Calculated properties

[PBEsol] AgPdMn₂As₂ (P4̄m2, #115) (remark: not the ground state): average volume per atom = 16.0 Å³/atom
[LDA] KCo₂In₉ (P6/mmm, #191): average volume per atom = 22.2 Å³/atom [expt.: volume 23.63 Å³/atom (293 K, diffraction)]